{"formula": "Cd2Zn5O7", "sg": "R3m, No. 160", "xc": "mBJ", "hole effective mass (harmonic mean over directions) [m_0]": 1.249}
{"formula": "NaLiAs2Se4", "sg": "Cm", "xc": "WC", "computed minimum vertical band gap [eV]": 0.577}
{"formula": "V4CN3", "sg": "P3m1, No. 156", "case": "external pressure of 3 GPa", "xc": "r2SCAN meta-GGA", "V/N [Å³/atom]": 10.7}
{"formula": "tungsten carbide", "sg": "P63mc, No. 186", "xc": "TPSS", "DOS near EF (about ±0.4 eV) [states/eV per atom]": 0.488}
{"formula": "TaNb2CN2", "sg": "Imm2, No. 44", "case": "(001) plane strained biaxially by +3%", "xc": "r2SCAN meta-GGA", "V/N [Å³/atom]": 11.3}
{"formula": "ZrTaPtZn", "sg": "P4mm, No. 99", "xc": "DFT (PBE)", "ΔEf [eV atom⁻¹]": -0.33}
{"formula": "SnWS4", "sg": "P-6m2, No. 187", "xc": "DFT-LDA", "computed bandgap [eV]": 0.00}
{"formula": "Sn2CSi", "sg": "Pmm2, No. 25", "xc": "DFT (PBEsol)", "DOS near EF (about ±0.2 eV) [states/eV per atom]": 0.323, "average electron speed at the Fermi level [10⁵ m/s]": 7.290}
{"formula": "dhcp gold", "xc": "DFT (PBEsol)", "density [g cm⁻³]": 19.26, "mean nearest-neighbour distance [Å]": 2.866, "unit-cell edge length a [Å]": 2.866, "c [Å]": 9.553, "⟨dNN⟩ (Au site, 12-fold coordination) [Å]": 2.885, "observed": "Au (fc cubic, Fm-3m): density = 19.3 g/cm³ (293 K)"}
{"formula": "Ti5SnC6", "sg": "C2/m, No. 12", "xc": "GFN1-xTB (tight binding)", "bulk modulus B [GPa]": 276}
{"formula": "zinc-blende copper(I) bromide", "case": "initially I-4m2", "xc": "GW (G0W0@PBEsol)", "computed bandgap [eV]": 1.27, "observed": "band gap = 3.07 eV"}
{"formula": "YBiCr2O6", "sg": "R3", "case": "+2.4% biaxial strain in the (0001) plane", "xc": "DFT (PBE)", "strain perpendicular to the (0001) plane [%]": -3.097}
{"formula": "MoCr2Ge6", "sg": "C222, No. 21", "xc": "DFT (PBE)", "V/N [Å³/atom]": 14.5}
{"formula": "Li2MnGeO5", "sg": "P4/nmm, No. 129", "xc": "PBE+U", "net spin moment [μB per atom]": 0.00}
{"formula": "W3MoO12", "sg": "P4", "xc": "DFT (PBE)", "remark": "doubtful", "hole effective mass (harmonic mean over directions) [m_0]": 2.541}
{"formula": "B2 CuZr", "xc": "DFT (PBEsol)", "V/N [Å³/atom]": 16.8}
{"formula": "Ca2ScVO6", "sg": "I4/m, No. 87", "case": "(001) biaxial strain, ε∥ = +2%, ε⊥ = 0", "xc": "SevenNet-0 (machine-learned potential)", "E(ε) − E(0) [meV atom⁻¹]": 8.855, "average in-plane normal stress (+ tensile, − compressive) [GPa]": 5.741}
{"formula": "TaVO5", "sg": "C2/m", "xc": "DFT (PBE)", "V/N [Å³/atom]": 16.4, "observed": "TaVO5 (Pnma): volume = 16.19 Å³/atom (diffraction)"}
{"formula": "Tl2VO2F", "sg": "C2/m, No. 12", "xc": "PBE+U", "unit-cell edge length a [Å]": 5.588, "unit-cell parameter b [Å]": 3.295, "c [Å]": 20.58, "lattice parameter β (conventional cell) [degrees]": 90.60}
{"formula": "RbAg3Fe4F12", "sg": "Pm", "xc": "PBE+U", "unit-cell edge length a [Å]": 5.793, "unit-cell parameter b [Å]": 8.384, "c [Å]": 5.801, "lattice parameter β (conventional cell) [degrees]": 90.40}
{"formula": "SnGe2Se3", "sg": "C2/m", "xc": "DFT (PBE)", "ΔEf [eV atom⁻¹]": -0.28}
{"formula": "Ge2Sb2S5", "case": "free-standing 2D crystal, cell parameters taken from Ge2Al2S5", "xc": "r2SCAN meta-GGA", "DOS near EF (about ±0.2 eV) [states/eV per atom]": 0.073}
{"formula": "Ag2Co2AlGaO6", "sg": "Pmm2", "case": "spins ferromagnetic", "xc": "DFT (PBEsol)", "net spin moment [μB per atom]": 0.51}
{"formula": "tantalum disulfide", "sg": "Pa-3, No. 205", "xc": "rev-vdW-DF2", "DOS near EF (about ±0.4 eV) [states/eV per atom]": 0.820}